DFT results

Q: What does TPSS give for tetragonal strontium titanium trioxide (SrTiO3) (P4mm, no. 99) (remark: doubtful)?
A: The calculated electronic band gap is 1.89 eV.
In the lab, SrTiO3 (Pm-3m) shows a band gap of 3.2 eV (bulk).

Q: What does SevenNet-0 (machine-learned potential) give for tetragonal ZrVIrSi2 (I-4m2, no. 119)?
A: The B_0 is 176 GPa.

Task: estimate the PBE+U result for an ultrathin sheet of Fe2STe (remark: doubtful: a missing or small moment may come from starting with too little spin, or none).
Answer: work function Φ 4.00 eV

Q: What does SevenNet-0 (machine-learned potential) give for Au (Fm-3m)?
A: The mean atomic volume is 18.1 Å³ per atom.
In experiments on it, the volume is 16.96 Å³/atom (diffraction).